Simulation summary

* NaTa3N4 (space group P-3m1): r²SCAN crystal density 11.56 g/cm^3, formation energy with respect to competing phases 175 meV per atom, E_coh per atom 6.55 eV/atom, DOS at the Fermi level 0.04 per eV per atom
* SiTeS (110) (space group I2_12_12_1, orthorhombic): r2SCAN+rVV10 E_surf 0.58 J/m²
* Mg3CdS4 (001) (space group I4/mmm, tetragonal), against: water: r2SCAN+rVV10 ionisation energy I at the semilocal level 5.07 eV, E_vac − E_CBM (semilocal DFT) 3.61 eV
* ZnGe2I6 (space group Cm): r²SCAN crystal density 4.70 g/cm^3, formation energy with respect to competing phases 38 meV per atom, E_coh per atom 2.26 eV/atom
* Cu5Ga2Al3O10 (space group C2/m, monoclinic): r²SCAN crystal density 5.63 g/cm^3, formation energy with respect to competing phases 7 meV per atom, E_coh per atom 5.17 eV/atom
* Y2Mo3N6 (space group P6_3/mcm, hexagonal): r²SCAN atomic volume 11.8 Å³ per atom
* YAg3Sc2S6 (space group P31m): the study of doping limits (r2SCAN, against HSE06's band edges) n-type doping limit (E_CBM − E_F) 1.19 eV
* ScMnCu4 (space group F-43m): LDA total magnetic moment per atom 0.68 Bohr magnetons per atom
* CoPt2Zn (221) (space group P4/mmm, tetragonal): r²SCAN workfunction 4.69 eV
* Rb3Mg2BrCl6 (space group P4/mmm, tetragonal): HSE theoretical E_gap 5.19 eV
* Na3Ga3SiSe8 (space group P422, tetragonal): r2SCAN+rVV10 total magnetic moment per atom 0.00 Bohr magnetons per atom
* CaCu3 (space group R-3m, rhombohedral): r²SCAN total magnetic moment per atom 0.00 Bohr magnetons per atom
* Sr3LaAl8Th4O24 (11-20) (space group R32, rhombohedral): r2SCAN+U E_surf 1.33 J/m²
* Cs3B2C6 (space group R-3m, rhombohedral): r2SCAN+rVV10 atomic volume 32.8 Å³ per atom
* Li4ScHf2N5 (space group P2_1/m, monoclinic): r²SCAN modulus of rigidity 131 GPa, E 306 GPa
* PbS (space group Pnma, orthorhombic): r2SCAN+rVV10 atomic volume 26.2 Å³ per atom [measured: PbS (Fm-3m): volume = 25.91 Å³/atom (150 K, diffraction)]